- ScZrZn2 (P4/mmm): DFT (PBEsol) elastic constant C13 86.72 GPa, elastic constant C33 125.0 GPa, elastic constant C44 74.42 GPa, direction-averaged ω_p 3.334 eV, free-carrier plasma energy in the ab plane 3.462 eV, Drude ħω_p (c-axis component) 3.062 eV
- Zn4SbPN6 (Cm): HSE06 hybrid DFT atomic volume 12 Å^3/atom
- Cd3ZnTe4 (R3m): r2SCAN meta-GGA calculated density 5.648 g/cm³, ⟨d_NN⟩ 2.766 angstrom, length of lattice vector a 4.554 angstrom, c 44.85 angstrom, mean Te-site bond distance (CN = 4) 2.795 angstrom
- BaHBrCl (Pm, #6), under 1 GPa pressure: r2SCAN meta-GGA atomic volume 26 Å^3/atom
- magnesium metastannate (P2_1/m, #11), under biaxial strain of -3% in the (001) plane: r2SCAN+D3(BJ) energy relative to the unstrained structure 11.66 meV/atom, mean in-plane normal stress in the tension-positive convention -4.752 GPa
- germanium disulphide (Ibam, #72), using the SiS2 cell parameters: HSE06+D3 calculated E_g (direct) 3.510 eV
- La2Co2GeSi (P4mm, #99): DFT (PBEsol) elastic constant C13 42.18 GPa, elastic constant C33 70.15 GPa, elastic constant C44 23.30 GPa, max. atomic spin moment m_s 0.403 μB, isotropic Poisson ratio (VRH) 0.274, speed of sound (longitudinal, polycrystalline) 3.951 km/s
- rhombohedral barium metatitanate (R3m, #160): PET-OMAD-S (machine-learned potential) (remark: without LO-TO splitting) highest optical phonon frequency at Γ 511 1/cm [measured: highest zone-centre phonon = 522 cm⁻¹ (single crystal, Raman scattering)]